Calculated properties

crystal, space group, case, theory, remark, result, experiment
akimotoite (MgSiO3), R-3, at 12 GPa, DFT-PBEsol, -, a 4.677 angstrom; unit-cell parameter c 13.27 angstrom; crystallographic density Dx 3.980 g/cm^3; ⟨dNN⟩ 1.790 angstrom; min. Mg–1NN distance 1.957 angstrom; longest Mg–X distance (X = first-shell neighbor) 2.114 angstrom, "MgSiO3 (akimotoite (ilmenite type), R-3) at ambient pressure: a = 4.736, c = 13.55 Å (298 K); MgSiO3 (ilmenite, R-3) at ambient pressure: density = 3.8 g/cm³ (298 K)"
Zn3NSb, Pm-3m, -, DFT-PBEsol, -, DOS near EF (about ±0.2 eV) 0.246 states/eV per atom, -
Li2ZrN2, P-3m1, -1% uniaxial strain along [11-20], PET-OMat-S (machine-learned potential), -, average lattice thermal conductivity at 300 K 10.89 W/mK; κ_lat ⊥ c at 300 K 13.46 W/mK; c-axis lattice thermal conductivity at 300 K 5.767 W/mK; Tr(κL)/3 at 300 K with zero isotopic mass variance 11.16 W/mK, -
wurtzite InN, P6_3mc, at p = 1.5 GPa, PET-OMAD-S (machine-learned potential), -, modulus of rigidity (Hill average) 48.41 GPa; Young's modulus (Voigt–Reuss–Hill average) 129.9 GPa; C11 206.2 GPa; C12 110.6 GPa; C13 94.77 GPa; C33 220.9 GPa, "InN (P63mc): C11 = 225 GPa (film, grazing-incidence inelastic x-ray scattering), C13 = 108 GPa (film, grazing-incidence inelastic x-ray scattering), C33 = 265 GPa (film, grazing-incidence inelastic x-ray scattering); InN (wurtzite, P63mc) at ambient pressure: C12 = 104 GPa (300 K)"
VAl3, I4/mmm, lattice parameters set to AgAl3 values, DFT-r2SCAN, doubtful, DOS near EF (about ±0.2 eV) 0.215 states/eV per atom, -
tetragonal PtS, -, at p = 6 GPa, DFT-PBEsol, -, bulk modulus B0 176 GPa, -
W3Si, Pm-3n, on the lattice of Cr3Si, DFT-PBEsol, -, DOS near EF (about ±0.2 eV) 0.315 states/eV per atom, -
TiSiC2, P-4m2, (110) in-plane biaxial strain of -1.6%, PET-MAD-S 1.6 (machine-learned potential), -, average volume per atom 11.5 Å³ per atom, -
TaW2Cu, F-43m, -, PET-OMAD-S (machine-learned potential), without LO-TO splitting, highest Γ-point phonon frequency 190 cm^-1, -
ordered Ba0.5Sr0.5MoO4, I-4, -, DFT-PBEsol, -, crystallographic density Dx 4.902 g/cm^3; ⟨dNN⟩ 1.920 angstrom; a 5.489 angstrom; unit-cell parameter c 12.25 angstrom; mean Ba–neighbor distance (8 nearest neighbors) 2.695 angstrom; mean Sr–neighbor distance (8 nearest neighbors) 2.623 angstrom, -
ordered Sn0.25Si0.75, P3m1, lattice parameters set to GeSi3 values, revTPSS, -, DOS near EF (about ±0.2 eV) 0.132 states/eV per atom, -
WMo, Cmmm, -, DFT-PBEsol, -, computed E_gap 0.00 eV, -
rhombohedral BaTiO3, -, +3% axial strain along [0001] at fixed cross-section, DFT-PBE, doubtful, hole effective mass (harmonic mean over directions) 1.292 m_0, -
AgTaW2, Cmm2, -, DFT-PBEsol, -, DOS near EF (about ±0.2 eV) 0.616 states/eV per atom; average Fermi velocity 4.829 10⁵ m/s; free-carrier plasma energy averaged over all directions 5.482 eV; direction-averaged resistivity scaling figure of merit (ρ0λ) 9.637 10⁻¹⁶ Ω m², -
PtAl5, P4/mmm, -, SevenNet-l3i5 (machine-learned potential), -, average volume per atom 15.8 Å³ per atom, -
hexagonal La2O3, P-3m1, uniaxial strain ∥ [11-20]: +1%, HSE06@PBE, -, computed smallest direct gap 5.824 eV, "La2O3 (C-form, Ia-3): optical gap = 5.6 eV (film, onset of strong absorption, UV absorption edge)"
YGaN2, P-4m2, -, DFT-r2SCAN, -, heat of formation -0.95 eV per atom, -
half-Heusler TiCoSb, F-43m, -, DFT (LDA), doubtful, hole effective mass (harmonic mean over directions) 0.781 m_0, "hole mass = 0.59 m_e (half-Heusler C1b, single crystal, light holes, ARPES)"
KYS2, R-3m, at p = 6 GPa, DFT-PBEsol, -, C33 108.8 GPa; C44 48.09 GPa; VRH Poisson's ratio 0.277; polycrystalline longitudinal elastic wave velocity vl 5.935 km s⁻¹; S-wave velocity of the polycrystalline material 3.298 km s⁻¹; θD^el 387.1 K, -
CuAu-ordered Ga0.5Al0.5As, P-4m2, (110) in-plane biaxial strain of +2.4%, DFT-PBEsol, -, out-of-plane strain normal to (110) -2.397 %, -
galena (PbS), Fm-3m, -, PET-OMAD-S (machine-learned potential), -, bulk modulus B0 53 GPa, bulk modulus = 62.8 GPa (rocksalt (B1))
SrCu2Se2, I4/mmm, -, PET-OMAD-S (machine-learned potential), -, bulk modulus B0 62 GPa, -
SrAlSiH, P3m1, (0001) in-plane biaxial strain of -2.25%, DFT-PBEsol, -, bulk modulus B0 64 GPa, -
NbW, Cmme, -, optB88-vdW, -, DOS near EF (about ±0.2 eV) 0.600 states/eV per atom; average Fermi velocity 6.606 10⁵ m/s, -